## Ba2Ga3Al4Si (P-4m2)
SG4 results
computed bandgap energy: 0.00 eV

## orthorhombic FeCo3Ge (Cmcm), (001) facet, 4.0 Å thin film
optB88-vdW results
computed bandgap energy: 0.00 eV

## tetragonal Ag4Sn (I4/m), (110) facet, 4.6 Å thin film
HSE results
computed bandgap energy: 0.00 eV

## orthorhombic Sc4CS3 (Cmmm)
WC results
computed bandgap energy: 0.00 eV

## triclinic CaLa2RhS4O2 (P-1)
GGA-PBEsol results
computed bandgap energy: 0.00 eV

## tetragonal NpCu2Ge2 (I4/mmm), (100) facet, 6.0 Å thin film
GGA-PBEsol results
computed bandgap energy: 0.00 eV

## tetragonal SrMnSi (P4/nmm), (100) facet, 3.9 Å thin film
GGA-PBEsol results
computed bandgap energy: 0.00 eV

## CuAgZn4Al2Se8 (Cm)
HSEsol results
computed bandgap energy: 1.09 eV

## tetragonal Ba2MgF6 (I4/mmm)
HSE12s+SOC results
computed bandgap energy: 9.51 eV

## Ti2Mo2Rh (I4/mmm)
HSE results
computed bandgap energy: 0.00 eV

## monoclinic IrNi3B2 (C2/m), (110) facet, 10.1 Å thin film
HSE results
computed bandgap energy: 0.00 eV

## LiZrSe2, (11-20) film, about 11 Å thick, with Te for the outermost Se
vdW-DF-C09 results
computed bandgap energy: 0.00 eV

## monoclinic LaPdAuSn2 (P21/m), (010) facet, 9.2 Å thin film
HSE results
computed bandgap energy: 0.00 eV

## Hg2Zn3SeTe4 (R3m), (11-20) surface, 8.7 Å film
HSE results
computed bandgap energy: 1.84 eV

## hexagonal Mg3La3Ir2Au (P-62m)
HISS results
computed bandgap energy: 0.00 eV

## SrCuSn2, thin (001)-oriented layer, thickness ≈ 9 Å, Al substituted for the outermost Sn
r²SCAN results
computed bandgap energy: 0.00 eV

## Ni5As (C2/m), (110) surface, 4.1 Å film
PBEsol+DMFT results
computed bandgap energy: 0.00 eV

## tetragonal Hf2MoSi2 (P4/mbm), (100) facet, 13.2 Å thin film
r²SCAN results
computed bandgap energy: 0.00 eV

## ScSbSe3 (P21/m), sheet, 1 layer
vdW-DF-C09 results
computed bandgap energy: 0.80 eV

## tetragonal HfPd2Cu (P4/mmm), (110) facet, 9.4 Å thin film
HSE results
computed bandgap energy: 0.00 eV

## orthorhombic HfZr2N (Immm), (010) facet, 8.8 Å thin film
v2-sregTM results
computed bandgap energy: 0.00 eV

## orthorhombic Mg3Y2CuAu (Amm2)
HSE results
computed bandgap energy: 0.00 eV

## monoclinic CoPdNi (C2/m), (100) facet, 5.3 Å thin film
HSE results
computed bandgap energy: 0.00 eV

## SrPb2Te3 (P-3m1)
HSE results
computed bandgap energy: 1.71 eV

## CdZn2Se3 (P31m), (10-10) surface, 18.4 Å film
GGA-PBEsol results
computed bandgap energy: 1.32 eV

## rhombohedral PdNi6 (R-3m)
r²SCAN results
computed bandgap energy: 0.00 eV

## t-hafnia, (101) facet, 8.8 Å thin film
r²SCAN results
computed bandgap energy: 4.82 eV
experimental value: bulk HfO2 (phase not stated): band gap = 5.93 eV

## Sr4AuGa (P4/mmm), (101) surface, 11.1 Å film
r²SCAN results
computed bandgap energy: 0.00 eV

## orthorhombic Y3Ir (Pnma)
r²SCAN results
computed bandgap energy: 0.00 eV
experimental value: band gap = 0 eV (metallic, no gap)

## hexagonal Sc3RuGa2Al3 (P-62m)
vdW-DF results
computed bandgap energy: 0.00 eV

## tetragonal LaNiRuGe2 (I-4m2), (100) facet, 10.2 Å thin film
HISS results
computed bandgap energy: 0.00 eV

## rhombohedral Sb6TeO12 (R-3)
HSE06+D3 results
computed bandgap energy: 4.13 eV